{"compound": "A15 Cr₃Ir", "measured": "volume = 12.71 Å³/atom (diffraction)", "method": "PBE", "atomic volume [Å³/atom]": 12.7}
{"compound": "CdGa2S4", "space_group": "P-3m1", "measured": "CdGa2S4 (I-4): band gap = 3.44 eV (298 K, direct; nature of gap disputed, absorption)", "method": "HSE06", "calculated bandgap energy [eV]": 1.53}